We ran PBE+D3 on a (0001)-oriented β-Sn3N4 surface (thickness t = 8.7 Å) and found that its E_vac − E_F is 5.72 eV.
When a thin (010)-oriented layer of WGeSi (t_film ≈ 8 Å, surface ∥ parent {001}_tet, Pd replacing the outermost Ge) is calculated with PBE, the E_vac − E_F is 4.42 eV.
When the (0001) surface of hcp La (P63/mmc) (8.9 Å film) is calculated with r2SCAN, the E_vac − E_F is 3.14 eV. Measurements on La (A3 (hexagonal), P63/mmc) find a work function of 3.3 eV (thermionic emission).
When the (100) surface of TiNiSi2 (Pmn21) (7.6 Å film) is calculated with LDA, the E_vac − E_F is 4.47 eV.
We ran LDA on the (100) surface of Pt2GeSi (Pmn21) (7.2 Å film) and found that its E_vac − E_F is 5.06 eV.
When the (11-20) surface of ZrTiVN3 (P3m1) (4.6 Å film) is calculated with PBE, the E_vac − E_F is 2.96 eV.
When the (100) surface of WMo3N2 (Imm2) (6.3 Å film) is calculated with PBE, the E_vac − E_F is 3.95 eV.
We ran LDA on a (0001) film of CoCu2 (about 13 Å thick ({111} on the underlying cubic axes)) and found that its E_vac − E_F is 4.79 eV.
We ran PW91 on a (100)-oriented orthorhombic Ta2CN surface (Imm2) (thickness t = 4.5 Å) and found that its E_vac − E_F is 3.73 eV.
When the point defect Ge_As in a sheet of As (1/32 substitution) is calculated with LDA (remark: doubtful), the E_vac − E_F is 4.47 eV.
When a (100)-oriented monoclinic Ta4NbC5 surface (C2/m) (thickness t = 13.7 Å) is calculated with r2SCAN, the E_vac − E_F is 4.18 eV.
We ran PBE on a sheet of GeSb2Se4 (R3m) (2 layers) (remark: doubtful) and found that its E_vac − E_F is 5.77 eV.
We ran PBE on a thin (110)-oriented layer of LiAg (roughly 11 angstroms thick) and found that its E_vac − E_F is 3.52 eV.
We ran vdW-DF-cx on a thin (010)-oriented layer of CoPtSi2 (approximately 12 Å thick, indexed in the unit cell of the ordered structure) and found that its E_vac − E_F is 4.87 eV.
We ran r2SCAN on a (10-10)-oriented trigonal PdTe2 surface (P-3m1) (thickness t = 14.2 Å) and found that its E_vac − E_F is 4.94 eV.
We ran PBEsol on a (100)-oriented monoclinic NbO2 surface (C2/m) (thickness t = 18.4 Å) and found that its E_vac − E_F is 2.85 eV.
We ran PBEsol on a thin (0001)-oriented layer of Ga (roughly 12 angstroms thick) and found that its E_vac − E_F is 4.49 eV.
We ran PBEsol on a (10-10)-oriented hexagonal MoC surface (P6_3/mmc) (thickness t = 5.0 Å) and found that its E_vac − E_F is 4.62 eV. When MoC (phase not stated) is measured, the work function is 3.8 eV.
We ran PBE on a thin (001)-oriented layer of MgZnO2 (≈11 Å thick, Zn → Mn substitution at the outermost Zn sites) and found that its E_vac − E_F is 1.78 eV.
When a (100)-oriented orthorhombic CoAuSi2 surface (Pmn2_1) (thickness t = 7.0 Å) is calculated with PBE, the E_vac − E_F is 4.77 eV.
We ran PBEsol on the (0001) surface of C40 TaSi2 (P6422) (8.7 Å film) and found that its E_vac − E_F is 4.26 eV. Measurements on TaSi2 (P6222) find a work function of 4.71 eV (298 K).
We ran HSE06 on the (0001) surface of trigonal Te (P3121) (4.0 Å film) and found that its E_vac − E_F is 4.13 eV. In experiments on Te (P3121), the work function is 4.7 eV (contact potential).
When a (110)-oriented C49-TiSi2 surface (thickness t = 10.3 Å) is calculated with PBE, the E_vac − E_F is 3.37 eV. In the lab, TiSi2 (Fddd) shows a work function of 4.53 eV (photoemission in ultrahigh vacuum).
When the (001) surface of CdSe (Fm-3m) (14.3 Å film) is calculated with PBEsol+D3(BJ), the E_vac − E_F is 5.12 eV.
When a (010)-oriented monoclinic PtNiGeSi surface (P2_1/m) (thickness t = 7.1 Å) is calculated with PBEsol, the E_vac − E_F is 4.82 eV.
We ran PBEsol on a (11-20)-oriented hexagonal CoFe surface (P-6m2) (thickness t = 6.1 Å) and found that its E_vac − E_F is 4.11 eV.
We ran PBEsol on a thin (110)-oriented layer of HfZrZn (≈9 Å thick, Zn → Cd substitution at the outermost Zn sites) and found that its E_vac − E_F is 4.28 eV.
We ran vdW-DF on a thin (110)-oriented layer of NiAl (≈8 Å thick, Al → Ga substitution at the outermost Al sites) and found that its E_vac − E_F is 4.57 eV.
When a (010)-oriented orthorhombic ScCoSi surface (Pnma) (thickness t = 8.0 Å) is calculated with r2SCAN, the E_vac − E_F is 4.12 eV.
We ran revPBE on a thin (010)-oriented layer of NbWMo (≈9-Å-thick layer with the outermost Mo substituted by Co, indices in the ordered crystal's lattice basis) and found that its E_vac − E_F is 3.85 eV.
We ran PBEsol on the (110) surface of TiNbSi4 (F222) (6.2 Å film) and found that its E_vac − E_F is 4.24 eV.
We ran PBEsol on the (100) surface of Hf4PtCd (C2/m) (17.3 Å film) and found that its E_vac − E_F is 4.20 eV.